Computed values

At the HSE level, Nd2O3 [P-3m1] shows a largest atomic spin magnetic moment of 2.826 μB. In the lab, Nd2O3 (P-3m1) shows an ordered moment of 1.87 μB (for Nd, give or take 0.1, at 0.28 K, by neutron diffraction, on a polycrystal).

At the vdW-DF-cx level, Pt₂Co₃Cu₃ [R3̄m] (1 + 1 superlattice) shows a magnetization M of 0.7 μB per atom.

According to GGA-PBEsol, HfFe₄Zn [F4̄3m] has a calculated band gap E_g of 0.0 eV.

According to WC, body-centered tetragonal indium has an atomic volume of 26 A^3/atom. When In (I4/mmm) is measured, the volume is 26.02 Å³/atom (diffraction).

At the HSE12s level, Ni₂Sn₂Al [P3̄m1] shows a near-Fermi-level density of states (DOS, window half-width ≈ 0.4 eV) of 0.306 states/eV per atom.

According to r2SCAN+D3(BJ), NbSeS [P3m1] (3 + 3 superlattice) has an atomic volume of 21 A^3/atom.

According to r²SCAN, K₂AgF₅ [P4/mmm] has a heat of formation of -2.1 eV per atom.

According to GW (G0W0@r2SCAN), ordered Si₀.₅Ge₀.₅S₂ [I4̄] (1 + 1 superlattice) has a calculated band gap E_g of 4.2 eV.

According to HSEsol, CrMoP₂ [P6̄m2] (2 + 2 superlattice) has a bulk modulus of 244 GPa.

According to GGA-PBEsol, rock-salt ZnTe [Fm-3m] has a near-Fermi-level density of states (DOS, window half-width ≈ 0.4 eV) of 0.458 states/eV per atom.

According to SCAN, MgAlGaSe4 [P222] (3 + 3 superlattice) (remark: doubtful) has a hole conductivity effective mass (directional harmonic mean) of 1.158 m_e.

According to HSE12s, Zr4TeSe [C2/m] has a calculated band gap E_g of 0.0 eV.

At the PET-OMat-S (machine-learned potential) level, FeCoNiPt [Pm] (2 + 2 superlattice) shows an isotropic shear modulus μ (Hill approximation) of 88.98 GPa, a Young's modulus (Voigt–Reuss–Hill average) of 219.0 GPa, a Hill-averaged Poisson ratio of 0.231, a longitudinal sound velocity v_l (polycrystalline) of 4.534 km/s, an aggregate shear-wave velocity V_S of 2.682 km/s and a Debye temperature from elastic constants of 382.5 K.

According to RS-DDH, Ca₂PN₃ [Cmc2₁] has a lowest photon energy hν with α ≥ 10 μm⁻¹ of 5.039 eV, a R at 589 nm of 11.60 %, a RI at 589 nm of 2.033, a k at 589 nm of 0.000, a RI at 193 nm of 2.396 and a k at 193 nm of 0.589.

According to GGA-PBEsol, MnRhZn₂ [P4/mmm] has a heat of formation of -0.2 eV per atom.

According to r²SCAN, Ta₂Nb₂FePt [Cmme] (1 + 1 superlattice) has a heat of formation of -0.2 eV per atom.